La2ZnRhO6 (P21/c): calculated and measured properties

Volume
- calculated, PET-OMat-S (machine-learned potential): 12.79 Å³/atom
- calculated, PBE: 12.8 Å³/atom
- calculated, PBEsol: 12.24 Å³/atom
- calculated, r2SCAN: 12.46 Å³/atom
- lab: 12.50 Å³/atom (diffraction)